Simulation summary

compound  symmetry  case  functional  result  observed
LiNbO3-type TiMgO3  -  ε_[0001] = -0.5%, uniaxial  r2SCAN  unit-cell edge length a 5.073 angstrom; c lattice constant 13.66 angstrom; density 3.932 g/cm³; mean nearest-neighbour (NN) spacing 1.895 angstrom; minimum distance from Ti to its nearest neighbors 1.859 angstrom; d_max from Ti to its first coordination shell 1.859 angstrom  TiMgO3 (LiNbO3-type, R3c): a = 5.077, c = 13.716 Å (quenched from 21 GPa and 1600 °C, measured at ambient pressure, powder X-ray diffraction); unstrained TiMgO3 (geikielite, R-3): density = 3.895 g/cm³ (299 K, X-ray cell volume)
AlGaIn3P5  No. 8  at 4 GPa  HSE06  unit-cell edge length a 13.22 angstrom; unit cell dimension b 3.977 angstrom; c lattice constant 9.766 angstrom; density 4.427 g/cm³; mean nearest-neighbour (NN) spacing 2.385 angstrom  -
AlGa7S8  No. 156  -  r2SCAN+D3(BJ)  unit-cell edge length a 3.576 angstrom; c lattice constant 31.13 angstrom; density 3.716 g/cm³; mean nearest-neighbour (NN) spacing 2.323 angstrom; minimum distance from S to its nearest neighbors 2.306 angstrom; d_max from S to its first coordination shell 2.330 angstrom  -
CoLaSi3  No. 42  -  r2SCAN  unit-cell edge length a 5.891 angstrom; unit cell dimension b 5.893 angstrom; c lattice constant 9.646 angstrom; density 5.596 g/cm³; mean nearest-neighbour (NN) spacing 2.439 angstrom; average distance from Co to its 5 nearest neighbors 2.291 angstrom  -
PtNi  No. 166  -  r2SCAN  unit-cell edge length a 2.700 angstrom; c lattice constant 12.71 angstrom; density 15.75 g/cm³; mean nearest-neighbour (NN) spacing 2.631 angstrom; minimum distance from Ni to its nearest neighbors 2.631 angstrom; d_max from Ni to its first coordination shell 2.700 angstrom  -
CuFrO2  No. 63  -  r2SCAN  unit-cell edge length a 5.562 angstrom; unit cell dimension b 12.18 angstrom; c lattice constant 5.422 angstrom; density 5.759 g/cm³; mean nearest-neighbour (NN) spacing 2.116 angstrom; average distance from Cu to its 4 nearest neighbors 1.820 angstrom  -
Na2H2ClF3  No. 6  biaxially strained by +1.5% in the (001) plane  HSE06  unit-cell edge length a 4.999 angstrom; unit cell dimension b 3.701 angstrom; c lattice constant 6.624 angstrom; density 1.903 g/cm³; mean nearest-neighbour (NN) spacing 1.467 angstrom; minimum distance from Na to its nearest neighbors 2.251 angstrom  -
In4NP2As  R3m  at 8 GPa  r2SCAN  unit-cell edge length a 3.920 angstrom; c lattice constant 39.06 angstrom; density 5.849 g/cm³; mean nearest-neighbour (NN) spacing 2.361 angstrom; minimum distance from In to its nearest neighbors 2.136 angstrom; d_max from In to its first coordination shell 2.555 angstrom  -
Al3GaP3Sb  No. 38  -  r2SCAN  unit-cell edge length a 3.989 angstrom; unit cell dimension b 7.991 angstrom; c lattice constant 11.28 angstrom; density 3.374 g/cm³; mean nearest-neighbour (NN) spacing 2.406 angstrom  -
MgO  -  ε_[111] = +1.5%, uniaxial  r2SCAN  unit-cell edge length a 4.210 angstrom; density 3.587 g/cm³; mean nearest-neighbour (NN) spacing 2.105 angstrom; minimum distance from Mg to its nearest neighbors 2.105 angstrom; d_max from Mg to its first coordination shell 2.105 angstrom; mean ε_trans -0.201 %  unstrained MgO (Fm-3m): density = 3.581 g/cm³; unstrained MgO (face-centred cubic, Fm-3m): a = 4.213 Å
Zn2HgCd3Te6  No. 156  at 0.5 GPa  HSE06  unit-cell edge length a 4.521 angstrom; c lattice constant 22.25 angstrom; density 6.047 g/cm³; mean nearest-neighbour (NN) spacing 2.741 angstrom; minimum distance from Zn to its nearest neighbors 2.654 angstrom; d_max from Zn to its first coordination shell 2.726 angstrom  -
Zn3Sr2BaO6  No. 5  at 6 GPa  r2SCAN  unit-cell edge length a 9.881 angstrom; unit cell dimension b 5.644 angstrom; c lattice constant 6.378 angstrom; density 5.651 g/cm³; mean nearest-neighbour (NN) spacing 2.031 angstrom; minimum distance from Zn to its nearest neighbors 1.879 angstrom  -
B2 MnNi  -  ε_[111] = +3%, uniaxial  r2SCAN  unit-cell edge length a 2.942 angstrom; density 7.417 g/cm³; mean nearest-neighbour (NN) spacing 2.528 angstrom; minimum distance from Mn to its nearest neighbors 2.528 angstrom; d_max from Mn to its first coordination shell 2.607 angstrom; mean ε_trans -0.528 %  unstrained MnNi (β, cubic, Pm-3m): a = 2.97 Å (powder, precipitate isolated from aged Fe-Ni-Mn martensite, X-ray diffraction)
LaSF  Pnma  -  r2SCAN  unit-cell edge length a 6.941 angstrom; unit cell dimension b 4.221 angstrom; c lattice constant 9.304 angstrom; density 4.629 g/cm³; mean nearest-neighbour (NN) spacing 2.582 angstrom  LaSF (tetragonal PbFCl type, P4/nmm): density = 5.54 g/cm³ (X-ray density)
Bi2S2Te  No. 12  -  r2SCAN+D3(BJ)  unit-cell edge length a 7.198 angstrom; unit cell dimension b 4.156 angstrom; c lattice constant 9.926 angstrom; density 7.027 g/cm³; mean nearest-neighbour (NN) spacing 2.844 angstrom; interaxial angle β in the conventional cell 104.0 °  -
RhCu5  P2/m  -  r2SCAN  unit-cell edge length a 3.687 angstrom; unit cell dimension b 3.612 angstrom; c lattice constant 5.669 angstrom; density 9.782 g/cm³; mean nearest-neighbour (NN) spacing 2.520 angstrom; average distance from Rh to its 12 nearest neighbors 2.577 angstrom  -
Al3NP2  No. 156  biaxially strained by -2% in the (0001) plane  HSE06  unit-cell edge length a 3.533 angstrom; c lattice constant 9.044 angstrom; density 2.665 g/cm³; mean nearest-neighbour (NN) spacing 2.111 angstrom; minimum distance from Al to its nearest neighbors 1.889 angstrom; d_max from Al to its first coordination shell 2.341 angstrom  -
Au4Ni  No. 87  -  r2SCAN  unit-cell edge length a 6.396 angstrom; c lattice constant 3.948 angstrom; density 17.41 g/cm³; mean nearest-neighbour (NN) spacing 2.796 angstrom; average distance from Ni to its 12 nearest neighbors 2.824 angstrom  -
GaVO4  I-4  -  PBEsol  unit-cell edge length a 5.508 angstrom; c lattice constant 8.072 angstrom; density 2.505 g/cm³; mean nearest-neighbour (NN) spacing 1.724 angstrom  -
GaO  No. 71  -  PBEsol  unit-cell edge length a 3.277 angstrom; unit cell dimension b 3.975 angstrom; c lattice constant 8.237 angstrom; density 5.306 g/cm³; mean nearest-neighbour (NN) spacing 1.952 angstrom  -
Rh3W  No. 194  -  r2SCAN  unit-cell edge length a 5.465 angstrom; c lattice constant 4.342 angstrom; density 14.57 g/cm³; mean nearest-neighbour (NN) spacing 2.682 angstrom  a = 5.453, c = 4.35 Å (diffraction)
MnRb2I4  No. 139  biaxially strained by -1.5% in the (001) plane  HSE06  unit-cell edge length a 5.753 angstrom; c lattice constant 18.38 angstrom; density 4.005 g/cm³; mean nearest-neighbour (NN) spacing 3.124 angstrom; minimum distance from Rb to its nearest neighbors 3.700 angstrom; d_max from Rb to its first coordination shell 4.083 angstrom  -
Si6CSn2Ge3  No. 5  biaxially strained by -0.8% in the (001) plane  r2SCAN  unit-cell edge length a 12.05 angstrom; unit cell dimension b 5.453 angstrom; c lattice constant 7.813 angstrom; density 4.309 g/cm³; mean nearest-neighbour (NN) spacing 2.219 angstrom; minimum distance from Ge to its nearest neighbors 2.342 angstrom  -
HfSnS2Se2  Cm  -1.5% uniaxial strain along [001]  r2SCAN+D3(BJ)  unit-cell edge length a 13.70 angstrom; unit cell dimension b 3.721 angstrom; c lattice constant 6.419 angstrom; density 5.896 g/cm³; mean nearest-neighbour (NN) spacing 2.577 angstrom; minimum distance from Sn to its nearest neighbors 2.600 angstrom  -
Mg2GaSi  Amm2  -  r2SCAN  unit-cell edge length a 3.915 angstrom; unit cell dimension b 4.108 angstrom; c lattice constant 9.535 angstrom; density 3.170 g/cm³; mean nearest-neighbour (NN) spacing 2.582 angstrom; minimum distance from Ga to its nearest neighbors 2.465 angstrom  -
TcKRb2O4  No. 82  -  r2SCAN  unit-cell edge length a 6.396 angstrom; c lattice constant 7.862 angstrom; density 3.841 g/cm³; mean nearest-neighbour (NN) spacing 2.168 angstrom  -
BaSbAsO6  P312  at 8 GPa  HSE06  unit-cell edge length a 5.040 angstrom; c lattice constant 5.582 angstrom; density 5.815 g/cm³; mean nearest-neighbour (NN) spacing 1.926 angstrom; minimum distance from O to its nearest neighbors 1.824 angstrom; d_max from O to its first coordination shell 1.962 angstrom  -
Co2LaB2  No. 139  -  r2SCAN  unit-cell edge length a 3.580 angstrom; c lattice constant 10.28 angstrom; density 7.013 g/cm³; mean nearest-neighbour (NN) spacing 2.193 angstrom; minimum distance from La to its nearest neighbors 3.072 angstrom; d_max from La to its first coordination shell 3.580 angstrom  a = 3.616 Å (298 K)
CsCl-type CsI  No. 221  -  r2SCAN  unit-cell edge length a 4.614 angstrom; density 4.393 g/cm³; mean nearest-neighbour (NN) spacing 3.996 angstrom; minimum distance from Cs to its nearest neighbors 3.996 angstrom; d_max from Cs to its first coordination shell 3.996 angstrom  a = 4.567 Å (CsCl type, powder, 300 K, X-ray diffraction), density = 4.53 g/cm³ (undoped)
NiCu3In2  P-3m1  -  r2SCAN  unit-cell edge length a 4.282 angstrom; c lattice constant 5.418 angstrom; density 9.244 g/cm³; mean nearest-neighbour (NN) spacing 2.618 angstrom; minimum distance from In to its nearest neighbors 2.603 angstrom; d_max from In to its first coordination shell 3.171 angstrom  -
Al6NbTi  No. 12  -  r2SCAN  unit-cell edge length a 9.407 angstrom; unit cell dimension b 3.824 angstrom; c lattice constant 7.655 angstrom; density 3.998 g/cm³; mean nearest-neighbour (NN) spacing 2.701 angstrom; interaxial angle β in the conventional cell 114.1 °  -
YCuS2  P2/m  -  r2SCAN  unit-cell edge length a 6.159 angstrom; unit cell dimension b 3.906 angstrom; c lattice constant 6.793 angstrom; density 4.402 g/cm³; mean nearest-neighbour (NN) spacing 2.423 angstrom; interaxial angle β in the conventional cell 90.41 °  -